Simulation summary

With r²SCAN, we obtain for a Li_Au center in pyrite-type AuSb2 (1 of 8 replaced) an a of 6.719 Å, an average distance from the dopant site to its 6 nearest neighbors of 2.769 Å and a ΔV_atom/V_atom of -0.765 %.
Calculations on a Hf_Y center in Y3SiN4Br [No. 215] (1 of 12 replaced) with GGA-PBE yield an a of 5.229 Å, an average distance from the dopant site to its 6 nearest neighbors of 2.371 Å and a ΔV_atom/V_atom of -0.999 %.
With GGA-PBEsol, we obtain for CdSnO3 [No. 12] an a of 11.93 Å, a b-axis lattice constant of 3.249 Å, a length of lattice vector c of 7.329 Å, a density of 6.808 g/cm3, an average nearest-neighbor distance of 2.055 Å and a β angle of the conventional unit cell of 106.5 deg. As measured, CdSnO3 (perovskite type, Pnma) has a density of 7.615 g/cm³ (X-ray cell volume).
Calculations on AlBP2 [No. 6] with GGA-PBE yield an a of 6.204 Å, a b-axis lattice constant of 3.525 Å and a length of lattice vector c of 8.840 Å.
With PBE+D3(BJ), we obtain for a P_S center (site 3 of 4) in HfSnS4 [No. 156] (6.25% P doping) an a of 3.626 Å, a length of lattice vector c of 11.68 Å, an average distance from the dopant site to its 3 nearest neighbors of 2.619 Å and a ΔV_atom/V_atom of -0.275 %.
With GGA-PBE, we obtain for a Ba_Sr center in Sr2LaFeO6 [No. 148] (1 of 6 replaced) an a of 5.960 Å, a length of lattice vector c of 14.04 Å, an average distance from the dopant site to its 6 nearest neighbors of 2.832 Å and a ΔV_atom/V_atom of 1.114 %.
Calculations on lautite (CuAsS) with GGA-PBE yield an a of 11.44 Å, a b-axis lattice constant of 3.828 Å, a length of lattice vector c of 5.468 Å, a density of 4.730 g/cm3, an average nearest-neighbor distance of 2.300 Å and a smallest interatomic separation of 2.296 Å. Experimentally, it has a = 11.356, b = 3.754, c = 5.453 Å (diffraction, on the paper's own axes). Experimentally, CuAsS (lautite, Pna21) has a density of 4.818 g/cm³ (calculated from X-ray cell).
With r²SCAN, we obtain for an As_S center (next to 3 Cd and 1 Hg) in CdHgZnS3 [No. 8] (1 of 18 replaced) an a of 13.38 Å, a b-axis lattice constant of 4.000 Å, a length of lattice vector c of 11.70 Å, an average distance from the dopant site to its 4 nearest neighbors of 2.560 Å and a ΔV_atom/V_atom of 0.545 %.
With GGA-PBEsol, we obtain for MgZn5O6 [No. 5] an a of 10.19 Å, a b-axis lattice constant of 4.559 Å, a length of lattice vector c of 6.447 Å, a density of 5.226 g/cm3, an average nearest-neighbor distance of 1.971 Å and a β angle of the conventional unit cell of 108.4 deg.
With PBE+D3(BJ), we obtain for P substituting for Se in HfSSe [P2/m] (1 in 8) an a of 5.877 Å, a b-axis lattice constant of 3.639 Å, a length of lattice vector c of 6.303 Å, an average distance from the dopant site to its 3 nearest neighbors of 2.533 Å and a ΔV_atom/V_atom of -2.017 %.
Calculations on CaPd2Ge2 [I4/mmm] with GGA-PBE yield an a of 4.351 Å and a length of lattice vector c of 10.19 Å. In the lab, it shows a = 4.322, c = 9.967 Å (ThCr2Si2-type tetragonal, 300 K, powder XRD).
With GGA-PBEsol, we obtain for Mg14SnSb [Amm2] an a of 10.08 Å, a b-axis lattice constant of 6.797 Å and a length of lattice vector c of 10.63 Å.
With GGA-PBEsol, we obtain for a Bi_Sn center in ordered Sn0.5Ge0.5Sb [No. 122] (25% Bi doping) an a of 8.219 Å, a length of lattice vector c of 6.126 Å, an average distance from the dopant site to its 6 nearest neighbors of 3.124 Å and a ΔV_atom/V_atom of 1.337 %.
Calculations on GaAlNP [No. 156] with GGA-PBEsol yield an a of 3.500 Å, a length of lattice vector c of 5.817 Å, a density of 3.812 g/cm3, an average nearest-neighbor distance of 2.035 Å and a smallest interatomic separation of 1.887 Å.
With r²SCAN, we obtain for a Bi_Pb center in cubic Laves phase Au2Pb (1 of 8 replaced) an a of 8.045 Å, an average distance from the dopant site to its 16 nearest neighbors of 3.367 Å and a ΔV_atom/V_atom of 0.000 %.
Calculations on ordered AlP0.5Sb0.5 [No. 156] with GGA-PBEsol yield an a of 4.097 Å and a length of lattice vector c of 6.766 Å.
With r²SCAN, we obtain for a Ge_P center in ordered InP0.25As0.5Sb0.25 [No. 156] (1 of 4 replaced) an a of 4.342 Å, a length of lattice vector c of 14.46 Å, an average distance from the dopant site to its 4 nearest neighbors of 2.603 Å and a ΔV_atom/V_atom of 0.247 %.
Calculations on GeSiN2O [No. 4] with GGA-PBE yield an a of 5.411 Å, a b-axis lattice constant of 5.029 Å, a length of lattice vector c of 5.428 Å, a density of 3.641 g/cm3, an average nearest-neighbor distance of 1.707 Å and a β angle of the conventional unit cell of 116.7 deg.
With r²SCAN, we obtain for Hf3CN2 [No. 12] an a of 5.585 Å, a b-axis lattice constant of 9.700 Å and a length of lattice vector c of 3.228 Å.
Calculations on a Zn_Al center in ordered Sc0.4In0.2Al0.4N [No. 166] (1 of 8 replaced) with GGA-PBE yield an a of 3.116 Å, a length of lattice vector c of 38.15 Å, an average distance from the dopant site to its 6 nearest neighbors of 2.204 Å and a ΔV_atom/V_atom of 0.885 %.
Calculations on CuMnSb [I-4m2] with GGA-PBEsol yield an a of 4.240 Å and a length of lattice vector c of 5.934 Å.
With GGA-PBEsol, we obtain for ZrPtGe2 [No. 31] an a of 4.075 Å, a b-axis lattice constant of 6.189 Å and a length of lattice vector c of 5.512 Å.
Calculations on HfC [No. 139] (biaxially strained by +1% in the (001) plane) with GGA-PBEsol yield an a of 3.289 Å and a length of lattice vector c of 4.594 Å.
With GGA-PBE, we obtain for trigonal Ti2C [No. 166] an a of 3.084 Å, a length of lattice vector c of 14.47 Å, a density of 4.501 g/cm3, an average nearest-neighbor distance of 2.114 Å and a smallest interatomic separation of 2.114 Å.
With GGA-PBE, we obtain for an As_Si center in FeSi-type RuSi [No. 198] (1 of 16 replaced) an a of 4.749 Å, an average distance from the dopant site to its 13 nearest neighbors of 2.771 Å and a ΔV_atom/V_atom of 0.962 %.
Calculations on cubic CdTe with GGA-PBE yield an a of 6.618 Å, a density of 5.500 g/cm3, an average nearest-neighbor distance of 2.866 Å and an average distance from Te to its 4 nearest neighbors of 2.866 Å. Experimentally, CdTe (F-43m) has a = 6.481 Å (zincblende, 298 K) and a density of 5.85 g/cm³ (polycrystal, hot-pressed).
Calculations on a P_Se center in MoSSe [No. 187] (1 of 8 replaced) with r2SCAN+D3(BJ) yield an a of 3.236 Å, a length of lattice vector c of 12.50 Å, an average distance from the dopant site to its 3 nearest neighbors of 2.377 Å and a ΔV_atom/V_atom of -1.257 %.
With GGA-PBE, we obtain for Zn substituting for B (next to 3 As and 1 Sb) in GaB2AsSb2 [P3m1] (1 in 8) an a of 3.839 Å, a length of lattice vector c of 9.792 Å, an average distance from the dopant site to its 4 nearest neighbors of 2.483 Å and a ΔV_atom/V_atom of 3.317 %.
With r²SCAN, we obtain for ZrTaSi2 [No. 166] an a of 3.721 Å and a length of lattice vector c of 18.22 Å.
Calculations on a C_N center (site 3 of 4) in Ti2NbN3 [No. 47] (8.33% C doping) with r²SCAN yield an a of 3.046 Å, a b-axis lattice constant of 4.307 Å, a length of lattice vector c of 9.157 Å, an average distance from the dopant site to its 6 nearest neighbors of 2.116 Å and a ΔV_atom/V_atom of 0.498 %.
Calculations on Cd substituting for Cu (site 4 of 4) in PdCu7 [Pmmm] (3.57% Cd) with LDA yield an a of 2.610 Å, a b-axis lattice constant of 5.149 Å, a length of lattice vector c of 6.934 Å, an average distance from the dopant site to its 12 nearest neighbors of 2.631 Å and a ΔV_atom/V_atom of 1.985 %.
With LDA, we obtain for ordered PbSe0.25Te0.75 [No. 166] an a of 4.458 Å and a length of lattice vector c of 43.63 Å.